Sn2ZrTiO6 (Amm2); PW91 (remark: doubtful: it includes the strain energy of another functional's geometry); enthalpy of formation -2.39 eV atom⁻¹
HfMoN2 (P-6m2, hexagonal); LDA (remark: doubtful: it includes the strain energy of another functional's geometry); enthalpy of formation -1.25 eV atom⁻¹
Pb2TiTaO6 (P4/mmm); MACE-MPA-0 (machine-learned potential); enthalpy of formation -2.36 eV atom⁻¹
PbIn2ZrO6 (R32, rhombohedral); GGA-PBE; enthalpy of formation -1.77 eV atom⁻¹
TiMnN (I-4m2, tetragonal); r²SCAN (remark: doubtful: it includes the strain energy of another functional's geometry); enthalpy of formation -1.00 eV atom⁻¹
AlNb3 (Fm-3m, cubic); PET-MAD-S 1.6 (machine-learned potential); enthalpy of formation -0.14 eV atom⁻¹; vs experimental value: AlNb3 (Pm-3n): formation enthalpy -77 kJ/mol, or -0.2 eV/atom (powder, 298 K, Knudsen effusion vapour pressure)
Ti3Ta2NbC6 (P3m1); SCAN (remark: doubtful: it includes the strain energy of another functional's geometry); enthalpy of formation -0.84 eV atom⁻¹
antiferrodistortive strontium titanate; GGA-PBE; enthalpy of formation -3.15 eV atom⁻¹; vs experimental value: SrTiO3 (Pm-3m): formation enthalpy -398.9 kcal/mol